DFT results

(110)-oriented zinc blende SiGe surface (space group No. 216), 7.9 Å film, hydrogen-capped | HSE06@PBE | calculated band gap: 1.84 eV [experiment: Si0.5Ge0.5 (alloy, amorphous): optical gap = 1.45 eV (film, hydrogenated a-Si,Ge:H, about 50 at.% Ge, glow discharge, Tauc plot)]
alpha-germanium selenide, two-dimensional (2D) nanosheet, 3 layers | LDA | calculated band gap: 0.55 eV [experiment: GeSe (Pnma): band gap = 1.26 eV (nanostructure, 4 layers, diffuse reflectance)]
(010)-oriented Zn2SSe surface (space group No. 8), 7.8 Å film | PBEsol | calculated band gap: 2.36 eV
monoclinic indium germanate | GLLB-SC | calculated band gap: 4.02 eV [experiment: band gap = 4.43 eV]
(11-20)-oriented GaAlB2N4 surface (space group No. 156), 5.8 Å film | PBE0@PBE | calculated band gap: 3.98 eV
LaY3Al4O12 (space group No. 229) | HSE06@PBE | calculated band gap: 4.77 eV
zinc telluride (ZnTe) (space group No. 186), (10-10) slab, 3.7 Å film | HSE06@PBE | calculated band gap: 2.87 eV [experiment: bulk ZnTe (cubic, F-43m): band gap = 2.25 eV (300 K)]
InAlP2 (space group P-4m2), (100) surface, 6.0 Å film | PBEsol | calculated band gap: 0.35 eV [experiment: Al0.5In0.5P (alloy, F-43m): smallest direct gap = 2.61 eV (film, 6e+17 carriers per cm³, p-type cladding layer in laser structure, photoreflectance)]